DFT results

Within PBE, Pb₂HfSnO₆ (lead hafnium tin oxide) (space group Pmm2, orthorhombic) is found to have a calculated bandgap energy of 2.65 eV. In experiments on unstrained TiTe2 (P-3m1), the band gap is 0 eV (metallic, no gap). Within LDA, 1T-TiTe₂ (space group P-3m1, trigonal) (using the ZrTe₂ cell parameters) is found to have a calculated bandgap energy of 0.00 eV. Within GW (G0W0@PBE), Zr₃Se₂S₄ (space group P-1, triclinic) is found to have a calculated bandgap energy of 1.40 eV. RbAlSiO4 (space group P63) was studied in HSE06@PBE, where its calculated bandgap energy equals 6.23 eV. Ga₂Cu intermetallic (space group P-3m1, trigonal) was studied in RPBE, where its calculated bandgap energy equals 0.00 eV. As measured, unstrained ZnS (zinc blende, F-43m) has a band gap of 3.68 eV (direct, bulk). zinc-blende ZnS (-3.6% isotropic strain within the (001) plane) was studied in PBE, where its calculated bandgap energy equals 2.04 eV. calcite-type ScBO₃ (under biaxial strain of +3.6% in the (0001) plane, other dimensions fixed) was studied in LDA, where its calculated bandgap energy equals 3.68 eV. Zr₄Ti₂NbN₇ (zirconium titanium niobium nitride) (space group R-3m, rhombohedral) (+0.5% isotropic strain within the (0001) plane) was studied in PBE, where its calculated bandgap energy equals 0.00 eV. Within PBE, MnAuAl4 (space group I422) (+1.5% uniaxial strain along [001]) is found to have a calculated bandgap energy of 0.00 eV. W2GeSi3 (space group C2/m) (+1.5% uniaxial strain along [100]) was studied in PBE, where its calculated bandgap energy equals 0.00 eV. Within LDA, Ca₂Ge (calcium germanide) (space group Pnma, orthorhombic) (-1.5% isotropic strain within the (001) plane) is found to have a calculated bandgap energy of 0.26 eV. Within HSE03, Pb₃STe₂ (space group I4/mmm, tetragonal) (under biaxial strain of +1.6% in the (001) plane, other dimensions fixed) is found to have a calculated bandgap energy of 0.74 eV. Within GW (G0W0@PBEsol), Li₂TaNbO₆ (lithium tantalum niobium oxide) (space group P4mm, tetragonal) is found to have a calculated bandgap energy of 3.51 eV. Within HSE03, K₂BiNbO₆ (potassium bismuth niobium oxide) (space group Pmm2, orthorhombic) is found to have a calculated bandgap energy of 0.00 eV. Measurements on HfO2 (phase not stated) at ambient pressure find a band gap of 5.8 eV (approximate value). anatase HfO₂ (under 9 GPa pressure) was studied in GW (G0W0@PBE), where its calculated bandgap energy equals 6.37 eV. Experimentally, unstrained In0.5Ga0.5P (CuPt-ordered, R3m) has a band gap of 1.8 eV (298 K, approximate, spontaneously ordered sample). Within HSE06, ordered In₀.₅Ga₀.₅P (space group R3m, rhombohedral) (using the InGaAs₂ cell parameters) is found to have a calculated bandgap energy of 0.64 eV. Within HSE06, KScNb₂O₆ (potassium scandium niobium oxide) (space group P4/mmm, tetragonal) is found to have a calculated bandgap energy of 0.00 eV. beta-SrBr₂ was studied in PBE, where its calculated bandgap energy equals 4.14 eV. BaMnO₃ (barium manganese oxide) (space group R3m, rhombohedral) (+4.5% isotropic strain within the (0001) plane) was studied in PBEsol, where its calculated bandgap energy equals 1.32 eV. lambda-LaBO₃ (under 6 GPa pressure) was studied in HSE06, where its calculated bandgap energy equals 6.91 eV. Within HSE06@PBE, AlB₃N₄ (space group Imm2, orthorhombic) (under 1.5 GPa pressure) is found to have a calculated bandgap energy of 4.61 eV. Within PBEsol, YNbMo₄ intermetallic (space group F-43m, cubic) is found to have a calculated bandgap energy of 0.00 eV. Within PBE, Li4AgI5 (space group I4/mmm) is found to have a calculated bandgap energy of 1.50 eV. Within PBE+rVV10L, a sheet of SbVSe₄ (remark: not the ground state) is found to have a calculated bandgap energy of 0.00 eV. Within LDA, ordered InSe₀.₈₇₅S₀.₁₂₅ (space group Pm, monoclinic) is found to have a calculated bandgap energy of 0.26 eV. SnSrTi2O6 (space group P4/mmm) was studied in LDA, where its calculated bandgap energy equals 1.58 eV. Within PBEsol, Pb₅Ge₁₁ (lead germanide) (space group P3m1, trigonal) is found to have a calculated bandgap energy of 0.00 eV. Measurements on InGaO3 (β-Ga2O3 type, C2/m) find a band gap of 3.3 eV (approximate). hexagonal InGaO₃ (space group P6₃/mmc, hexagonal) was studied in PBE0, where its calculated bandgap energy equals 3.96 eV. Experiment gives BN (P-6m2) an optical gap of 6.04 eV (deep-UV cryogenic micro-photoluminescence of the exciton). Within rev-vdW-DF2, BN (space group P-6m2, hexagonal) is found to have a calculated bandgap energy of 4.29 eV. InAlO₃ (indium aluminum oxide) (space group R3m, rhombohedral) was studied in RPBE, where its calculated bandgap energy equals 0.00 eV. As measured, Cs2Pb2Br3I3 (alloy, Pnma) has a band gap of 2.17 eV (film, 295 K, optical absorption). Within PBE0@PBE, Cs₂Pb₂Br₃I₃ (space group Cmmm, orthorhombic) (-0.75% isotropic strain within the (010) plane) is found to have a calculated bandgap energy of 2.39 eV. Experiment gives W0.75Mo0.25S2 (alloy, P63/mmc) an optical gap of 1.9 eV (1 layer, reflectance contrast at room temperature). Within rSCAN, ordered W₀.₇₅Mo₀.₂₅S₂ (space group P-6m2, hexagonal) is found to have a calculated bandgap energy of 0.88 eV.